DFT results

* GeSSe, free-standing 2D crystal: r²SCAN (remark: doubtful) ionisation energy 6.2 eV
* SrCaCrReO6 (F-43m): PW91 (remark: doubtful) electronic density of states near the Fermi level (within about 0.4 eV) 0.224 states/eV per atom, electron spin polarization in an energy window around E_F -87.60 %, highest spin moment of any atom 2.301 μB
* (1 0 0) tetragonal Ge2W surface (I4/mmm), d_slab = 5.0 Å: PBE electronic density of states near the Fermi level (within about 0.2 eV) 0.490 states/eV per atom
* monoclinic CsK3S5Se (Cm): PET-OMAD-S+D3(BJ) (machine-learned potential) bulk modulus 23 GPa
* orthorhombic CO4Si (C2221): MACE-MPA-0 (machine-learned potential) E_form -2.0 eV per atom
* Pb2SSe3Sn2, free-standing 2D crystal: PET-MAD-S 1.6 (machine-learned potential) average in-plane Young's modulus of the sheet 43.26 N/m
* orthorhombic Si2VY (Pmc21): SevenNet-l3i5 (machine-learned potential) bulk modulus 100 GPa
* (1 1 0) B2 AlNi surface, d_slab = 4.1 Å: r²SCAN (remark: doubtful: it includes the strain energy of another functional's geometry) surface formation energy 1.8 J m⁻²
* rhombohedral GeSn (R-3m): PBE average volume per atom 30 Å³ per atom
* (1 1 0) chalcopyrite CuGaSe2 surface, d_slab = 8.0 Å: HSE06 theoretical minimum vertical band gap 2.001 eV [measured: bulk CuGaSe2 (I-42d): band gap 1.65 eV (optical absorption)]
* A15 Nb3Ga (Pm-3n): r²SCAN electronic density of states near the Fermi level (within about 0.4 eV) 1.188 states/eV per atom
* rhombohedral AuCuSn2 (R3), V_Cu[0] (site 2 of 3), 24-atom host supercell: PBE electronic density of states near the Fermi level (within about 0.4 eV) 0.385 states/eV per atom
* monoclinic O4TiZr (P21/m): SevenNet-0 (machine-learned potential) E_form -3.2 eV per atom [measured: O4TiZr (Pbcn): formation enthalpy -2024.1 kJ/mol, or -3.4964 eV/atom (298 K)]
* monoclinic GaN2Sc (C2/m): PET-MAD-S 1.6 (machine-learned potential) average volume per atom 10 Å³ per atom
* rhombohedral Al3GaO6 (R3), V_Al[0] (site 3 of 3), 40-atom cell, μ_i = μ_i(pure element): SevenNet-l3i5 (machine-learned potential) energy of formation 11.4 eV
* (11-20) rhombohedral MgO4Zn3 surface (R3m), d_slab = 6.5 Å: PBEsol theoretical band gap 1.7 eV [measured: Mg0.25Zn0.75O (alloy, wurtzite, P63mc): band gap 3.8 eV (film, 300 K, optical absorption)]